DFT results

- CaF2 [Fm-3m], +1% biaxial strain in the (001) plane: HSE06@PBE calculated smallest direct gap 9.313 eV; vs measured: unstrained CaF2 (fluorite, Fm-3m): smallest direct gap = 11.7 eV (single crystal, Γ15-Γ1 interband transition, above exciton peak, reflection spectra)
- ordered Ta₀.₅Nb₀.₅N [Imm2]: GGA-PBEsol density of states within about 0.4 eV of the Fermi level 0.093 states/eV per atom, energy relative to the P-6m2 order with 25% unlike pairs 0.508 meV/atom
- Fe₁₂Co₁₀ZnB₆ [Fm3̄m]: GGA-PBE energy of formation -0.2 eV/atom
- beta-WB: r²SCAN volume 10 Å³/atom; vs measured: WB (I41/amd): volume = 10.27 Å³/atom (diffraction)
- GeO2 [Fm-3m]: DFT-LDA (remark: doubtful: it includes the strain energy of another functional's geometry) energy relative to the Fd-3m structure 292.5 meV/atom
- Sr2TiRuO6 [P4/mmm], +0.8% biaxial strain in the (001) plane: GGA-PBEsol lattice constant a 3.915 Å, lattice constant c 7.804 Å, density 5.833 g/cm³, mean distance to the nearest neighbour 2.103 Å, shortest distance from O to its first shell of neighbours 1.923 Å, longest distance from O to its first shell of neighbours 1.979 Å
- Na₂NiCoAs₂ [P4̄m2], (110) in-plane biaxial strain of -0.75%: GGA-PBE net moment 0.3 μB/atom
- Ni₄AgCuSn₂ [R3̄m]: GGA-PBEsol lattice constant a 4.233 Å, lattice constant c 20.85 Å, density 9.910 g/cm³, mean distance to the nearest neighbour 2.533 Å
- VMo₂TaC₄ [R3m]: PET-OMAD-S (machine-learned potential) shear modulus (Hill average) 156.8 GPa, Young's modulus (Hill average) 402.8 GPa, elastic constant C11 509.6 GPa, elastic constant C12 196.7 GPa, elastic constant C13 227.9 GPa, elastic constant C33 477.4 GPa
- Bi₂FeAlO₆ [R3], (0001) in-plane biaxial strain of -2%: GGA-PBEsol (remark: not the ground state; doubtful) energy relative to the unstrained cell 10.58 meV/atom
- L12 Ni₃Al, +2.4% uniaxial strain parallel to [001]: r²SCAN calculated band gap 0.0 eV; vs measured: unstrained Ni3Al (Cu3Au type, Pm-3m): band gap = 0 eV (a metal, no gap)
- β-Si3N4 [P63/m], +3% shear strain between [11-20] and [1-100]: GLLB-SC hole mass (harmonic mean over directions) 1.171 m_e
- NaYZr₂O₆ [Amm2], input structure: Amm2 (No. 38): GGA-PBE lattice constant a 8.283 Å, lattice constant b 5.741 Å, lattice constant c 5.999 Å, density 4.544 g/cm³, mean distance to the nearest neighbour 2.091 Å, shortest distance from Zr to another atom 2.022 Å
- ordered In₀.₅Ga₀.₂₅Al₀.₂₅N [P3m1], P3m1 configuration, 20% heteroatomic pairs: MACE-MPA-0+D3(BJ) (machine-learned potential) energy of formation -0.5 eV/atom
- TiGe [Fm3̄m]: GGA-PBEsol bulk modulus 121 GPa
- Co₂Ni₂Pb₃Sb₉ [Cm]: GGA-PBE volume 25 Å³/atom